We ran DFT (PBEsol) on Sc3AuZn3Si2 in P-62m and found that its elastic modulus C33 is 188.9 GPa, its elastic modulus C44 is 89.15 GPa, its polycrystalline Poisson's ratio ν (Hill average) is 0.246, its polycrystalline longitudinal sound velocity is 5.623 km s⁻¹, its aggregate shear-wave velocity VS is 3.262 km s⁻¹ and its θD from elastic constants is 422.8 K.
We ran DFT (PBEsol) on Ta2HfVN4 in P4mm and found that its elastic modulus C33 is 493.1 GPa, its elastic modulus C44 is 77.34 GPa, its polycrystalline Poisson's ratio ν (Hill average) is 0.320, its polycrystalline longitudinal sound velocity is 6.163 km s⁻¹, its aggregate shear-wave velocity VS is 3.173 km s⁻¹ and its θD from elastic constants is 485.9 K.
We ran DFT (r2SCAN) on W2Pt3 in I4/mmm and found that its elastic modulus C33 is 453.9 GPa, its elastic modulus C44 is 119.9 GPa, its polycrystalline Poisson's ratio ν (Hill average) is 0.312, its polycrystalline longitudinal sound velocity is 4.731 km s⁻¹, its aggregate shear-wave velocity VS is 2.473 km s⁻¹ and its θD from elastic constants is 331.7 K.
We ran vdW-DF-cx on SrBaNI in P-3m1 and found that its elastic modulus C33 is 94.97 GPa, its elastic modulus C44 is 27.53 GPa, its polycrystalline Poisson's ratio ν (Hill average) is 0.270, its polycrystalline longitudinal sound velocity is 3.927 km s⁻¹, its aggregate shear-wave velocity VS is 2.204 km s⁻¹ and its θD from elastic constants is 239.4 K.
We ran HSE12 on Mg2Zr2Li in I4/mmm (remark: doubtful: it relaxed to a cell whose proportions differ from the given one's by over 8%) and found that its elastic modulus C33 is 78.28 GPa, its elastic modulus C44 is 62.45 GPa, its polycrystalline Poisson's ratio ν (Hill average) is 0.221, its polycrystalline longitudinal sound velocity is 5.480 km s⁻¹, its aggregate shear-wave velocity VS is 3.280 km s⁻¹ and its θD from elastic constants is 392.7 K.
When Sc4N2SbTe in P-6m2 is calculated with DFT (PBEsol), the elastic modulus C33 is 225.4 GPa, the elastic modulus C44 is 74.05 GPa, the polycrystalline Poisson's ratio ν (Hill average) is 0.262, the polycrystalline longitudinal sound velocity is 6.031 km s⁻¹, the aggregate shear-wave velocity VS is 3.425 km s⁻¹ and the θD from elastic constants is 445.3 K.
We ran DFT (PBEsol) on NaAsSe2 in R-3m and found that its elastic modulus C33 is 66.17 GPa, its elastic modulus C44 is 25.41 GPa, its polycrystalline Poisson's ratio ν (Hill average) is 0.246, its polycrystalline longitudinal sound velocity is 4.170 km s⁻¹, its aggregate shear-wave velocity VS is 2.421 km s⁻¹ and its θD from elastic constants is 282.8 K.
When AuPO4 in I-4 is calculated with DFT (PBEsol), the elastic modulus C33 is 62.31 GPa, the elastic modulus C44 is 30.33 GPa, the polycrystalline Poisson's ratio ν (Hill average) is 0.205, the polycrystalline longitudinal sound velocity is 4.310 km s⁻¹, the aggregate shear-wave velocity VS is 2.626 km s⁻¹ and the θD from elastic constants is 371.7 K.
We ran DFT (PBEsol) on TiRuPt in P63/mmc and found that its elastic modulus C33 is 450.1 GPa, its elastic modulus C44 is 52.99 GPa, its orientationally averaged unscreened plasma frequency is 4.012 eV, its in-plane Drude plasma frequency is 3.477 eV, its c-axis Drude plasma frequency is 4.909 eV and its orientation-averaged ρλ product is 13.20 10⁻¹⁶ Ω m².
When HfZr2Se3Te3 in P3m1 is calculated with HSE06+D3(BJ), the elastic modulus C33 is 64.27 GPa, the elastic modulus C44 is 22.61 GPa and the polycrystalline Poisson's ratio ν (Hill average) is 0.193.
We ran DFT (PBEsol) on Ti3AuN2 in P63/mmc and found that its elastic modulus C33 is 336.4 GPa, its elastic modulus C44 is 84.67 GPa, its polycrystalline Poisson's ratio ν (Hill average) is 0.309, its polycrystalline longitudinal sound velocity is 6.303 km s⁻¹, its aggregate shear-wave velocity VS is 3.314 km s⁻¹ and its θD from elastic constants is 484.2 K.
We ran DFT (PBEsol) on MgCd4O5 in I-4 and found that its elastic modulus C33 is 122.0 GPa, its elastic modulus C44 is 35.16 GPa, its polycrystalline Poisson's ratio ν (Hill average) is 0.409, its polycrystalline longitudinal sound velocity is 4.724 km s⁻¹, its aggregate shear-wave velocity VS is 1.850 km s⁻¹ and its θD from elastic constants is 252.3 K.
We ran HISS on La4SnSe3 in I4/mmm and found that its elastic modulus C33 is 166.0 GPa, its elastic modulus C44 is 23.96 GPa, its polycrystalline Poisson's ratio ν (Hill average) is 0.259, its polycrystalline longitudinal sound velocity is 4.345 km s⁻¹, its aggregate shear-wave velocity VS is 2.479 km s⁻¹ and its θD from elastic constants is 263.5 K.
We ran DFT (PBEsol) on MoSn2 in I4/mcm and found that its elastic modulus C33 is 261.0 GPa, its elastic modulus C44 is 79.49 GPa, its polycrystalline Poisson's ratio ν (Hill average) is 0.237, its polycrystalline longitudinal sound velocity is 5.163 km s⁻¹, its aggregate shear-wave velocity VS is 3.032 km s⁻¹ and its θD from elastic constants is 366.6 K.
We ran DFT (PBEsol) on NbIrZn in P-62m and found that its elastic modulus C33 is 325.0 GPa, its elastic modulus C44 is 60.06 GPa, its polycrystalline Poisson's ratio ν (Hill average) is 0.342, its polycrystalline longitudinal sound velocity is 5.070 km s⁻¹, its aggregate shear-wave velocity VS is 2.482 km s⁻¹ and its θD from elastic constants is 336.8 K.
We ran rVV10 on HfNb2S6 in P-31m and found that its elastic modulus C33 is 52.73 GPa, its elastic modulus C44 is 13.83 GPa and its polycrystalline Poisson's ratio ν (Hill average) is 0.236.
When Ba2P in I41/amd is calculated with GAM, the elastic modulus C33 is 18.97 GPa, the elastic modulus C44 is 8.70 GPa, the polycrystalline Poisson's ratio ν (Hill average) is 0.258, the polycrystalline longitudinal sound velocity is 2.979 km s⁻¹, the aggregate shear-wave velocity VS is 1.702 km s⁻¹ and the θD from elastic constants is 153.4 K.
When Mg2Ga2O5 in R3m is calculated with DFT (PBEsol), the elastic modulus C33 is 256.5 GPa, the elastic modulus C44 is 46.92 GPa, the polycrystalline Poisson's ratio ν (Hill average) is 0.369, the polycrystalline longitudinal sound velocity is 6.973 km s⁻¹, the aggregate shear-wave velocity VS is 3.175 km s⁻¹ and the θD from elastic constants is 479.8 K.
When CrHfAs2 in P-3m1 is calculated with DFT (PBEsol), the elastic modulus C33 is 198.3 GPa, the elastic modulus C44 is 123.9 GPa, the highest spin magnetic moment among all atomic sites is 2.568 μ_B, the polycrystalline Poisson's ratio ν (Hill average) is 0.256, the polycrystalline longitudinal sound velocity is 4.922 km s⁻¹ and the aggregate shear-wave velocity VS is 2.818 km s⁻¹.
We ran DFT (PBEsol) on TiMoCN in P31m and found that its elastic modulus C33 is 567.0 GPa, its elastic modulus C44 is 125.2 GPa, its polycrystalline Poisson's ratio ν (Hill average) is 0.302, its polycrystalline longitudinal sound velocity is 8.102 km s⁻¹, its aggregate shear-wave velocity VS is 4.311 km s⁻¹ and its θD from elastic constants is 652.8 K.
We ran DFT (PBEsol) on SrTiF6 in R-3 and found that its elastic modulus C33 is 59.78 GPa, its elastic modulus C44 is 44.27 GPa, its polycrystalline Poisson's ratio ν (Hill average) is 0.327, its polycrystalline longitudinal sound velocity is 5.382 km s⁻¹, its aggregate shear-wave velocity VS is 2.730 km s⁻¹ and its θD from elastic constants is 338.5 K.
We ran DFT (PBEsol) on RuAsO4 in I41md and found that its elastic modulus C33 is 493.3 GPa, its elastic modulus C44 is 117.5 GPa, its polycrystalline Poisson's ratio ν (Hill average) is 0.279, its polycrystalline longitudinal sound velocity is 7.290 km s⁻¹, its aggregate shear-wave velocity VS is 4.036 km s⁻¹ and its θD from elastic constants is 617.7 K.
When YTi2Al4 in I4/mmm is calculated with DFT (PBEsol), the elastic modulus C33 is 150.9 GPa, the elastic modulus C44 is 70.89 GPa, the polycrystalline Poisson's ratio ν (Hill average) is 0.234, the polycrystalline longitudinal sound velocity is 6.951 km s⁻¹, the aggregate shear-wave velocity VS is 4.093 km s⁻¹ and the θD from elastic constants is 515.5 K.
We ran DFT (r2SCAN) on GaP in P42/mnm and found that its elastic modulus C33 is 178.5 GPa, its elastic modulus C44 is 44.84 GPa, its polycrystalline Poisson's ratio ν (Hill average) is 0.278, its Vickers hardness (empirical model) is 6.399 GPa, its polycrystalline longitudinal sound velocity is 5.937 km s⁻¹ and its aggregate shear-wave velocity VS is 3.290 km s⁻¹. As measured, GaP (F-43m) has a Poisson's ratio of 0.31 (single crystal), a Knoop hardness of 8.24 GPa, a longitudinal speed of sound of 6.32 km/s (298 K) and a transverse speed of sound of 3.75 km/s.
We ran DFT (PBEsol) on SrLiZn in P4/nmm and found that its elastic modulus C33 is 25.57 GPa, its elastic modulus C44 is 13.42 GPa, its polycrystalline Poisson's ratio ν (Hill average) is 0.325, its polycrystalline longitudinal sound velocity is 3.247 km s⁻¹, its aggregate shear-wave velocity VS is 1.652 km s⁻¹ and its θD from elastic constants is 185.0 K.
When NbSi2C3 in I-4m2 is calculated with DFT (PBEsol), the elastic modulus C33 is 315.2 GPa, the elastic modulus C44 is 78.48 GPa, the polycrystalline Poisson's ratio ν (Hill average) is 0.333, the polycrystalline longitudinal sound velocity is 8.373 km s⁻¹, the aggregate shear-wave velocity VS is 4.194 km s⁻¹ and the θD from elastic constants is 619.1 K.
We ran rVV10 on Zr2PbAsTe2 in P-4m2 and found that its elastic modulus C33 is 140.8 GPa, its elastic modulus C44 is 33.16 GPa, its polycrystalline Poisson's ratio ν (Hill average) is 0.311, its polycrystalline longitudinal sound velocity is 3.954 km s⁻¹, its aggregate shear-wave velocity VS is 2.071 km s⁻¹ and its θD from elastic constants is 235.7 K.
We ran DFT (PBEsol) on MgLaCu2P2 in P-3m1 and found that its elastic modulus C33 is 100.1 GPa, its elastic modulus C44 is 29.78 GPa, its polycrystalline Poisson's ratio ν (Hill average) is 0.301, its polycrystalline longitudinal sound velocity is 5.119 km s⁻¹, its aggregate shear-wave velocity VS is 2.730 km s⁻¹ and its θD from elastic constants is 353.0 K.
We ran hybrid DFT (HSE06) on Y2Au2Te in P-6m2 and found that its elastic modulus C33 is 78.59 GPa, its elastic modulus C44 is 5.83 GPa, its polycrystalline Poisson's ratio ν (Hill average) is 0.418, its polycrystalline longitudinal sound velocity is 3.123 km s⁻¹, its aggregate shear-wave velocity VS is 1.174 km s⁻¹ and its θD from elastic constants is 132.6 K.
When Nb4AlSnC2 in P-6m2 is calculated with DFT (PBEsol), the elastic modulus C33 is 278.4 GPa, the elastic modulus C44 is 124.1 GPa, the polycrystalline Poisson's ratio ν (Hill average) is 0.252, the polycrystalline longitudinal sound velocity is 6.452 km s⁻¹, the aggregate shear-wave velocity VS is 3.717 km s⁻¹ and the θD from elastic constants is 499.0 K.
When Ca3SeO6 in R-3 is calculated with DFT (PBEsol), the elastic modulus C33 is 212.4 GPa, the elastic modulus C44 is 50.59 GPa, the max. Γ phonon freq. (computed cell) is 716.4 1/cm, the polycrystalline Poisson's ratio ν (Hill average) is 0.292, the polycrystalline longitudinal sound velocity is 6.966 km s⁻¹ and the aggregate shear-wave velocity VS is 3.773 km s⁻¹.
When Y4MgZn in P4/mmm is calculated with hybrid DFT (HSE06), the elastic modulus C33 is 69.21 GPa, the elastic modulus C44 is 47.14 GPa, the polycrystalline Poisson's ratio ν (Hill average) is 0.193, the polycrystalline longitudinal sound velocity is 4.672 km s⁻¹, the aggregate shear-wave velocity VS is 2.881 km s⁻¹ and the θD from elastic constants is 310.5 K.